Simulation summary

| Formula | Symmetry | System | experimental value | Functional | Remark | Result |
|---|---|---|---|---|---|---|
| monoclinic TaNO | C2/m, no. 12 | +0.8% biaxial strain parallel to (001) | - | PBEsol | doubtful | harmonic mean of the directional hole effective masses 1.124 mₑ |
| tetragonal HfCoNiSi2 | I-4m2, no. 119 | - | - | r2SCAN+rVV10 | - | density of states within about 0.2 eV of the Fermi energy 0.377 states/eV per atom; spin polarisation of the electronic states near the Fermi level 3.71 %; maximum local spin moment 0.902 μ_B |
| rock-salt LiBr | Fm-3m | +3.6% shear strain between [001] and [110] | unstrained LiBr (NaCl structure, Fm-3m): band gap = 7.95 eV | GW (G0W0@PBE) | - | calculated VBM–CBM gap 7.01 eV |
| Mg2CdZn2Se5 | R3m | - | - | MACE-MPA-0 (machine-learned potential) | - | lowest optical phonon frequency at Γ (imaginary shown as negative) 28.37 cm^-1 |
| orthorhombic ordered InTe0.25Se0.5S0.25 | Fmm2, no. 42 | - | - | PBE | doubtful: the gap is so narrow that the bands may be crossed or inverted | calculated VBM–CBM gap 0.05 eV |
| monoclinic FeCo2Pt | P2/m, no. 10 | +3.38% shear deformation between [010] and [100] | - | LDA | - | net spin moment 1.54 Bohr magnetons per atom |
| trigonal Al3N2Sb | P3m1, no. 156 | - | - | PBE | doubtful | c-axis Drude plasma frequency 0.912 eV; ρλ figure of merit for c-axis transport 150.1 10⁻¹⁶ Ω m² |
| C14 Laves phase NbFe2 | P63/mmc | +1.5% shear strain between [0001] and [1-100] | - | MEAM (force field) | - | energy difference ΔE with respect to the unstrained lattice 0.570 meV per atom; shear stress component 0.896 GPa |
| AlF3 | Pm-3m | - | AlF3 (R-3c): volume = 10.92 Å³/atom (diffraction) | PBEsol | - | V/N 11.7 Å³ per atom |
| Ca2PbSnO6 | Pmm2 | - | - | MACE-MPA-0 (machine-learned potential) | - | lowest optical phonon frequency at Γ (imaginary shown as negative) -57.41 cm^-1 |
| zincblende indium phosphide | - | - | highest zone-centre phonon = 308.2 cm⁻¹ (zincblende, 4.2 K, quoted from earlier work) | PBEsol | without LO-TO splitting | maximum zone-center phonon frequency (no LO-TO splitting) 296 cm^-1 |
| tetragonal ordered Mg0.5Zn0.5SnSb2 | I-4, no. 82 | - | - | PBEsol | - | density 5.165 g cm⁻³; average nearest-neighbour interatomic distance 2.705 Å; lattice parameter a 6.391 Å; c lattice constant 12.82 Å; average Sn-site bond length (4 nearest neighbors) 2.829 Å |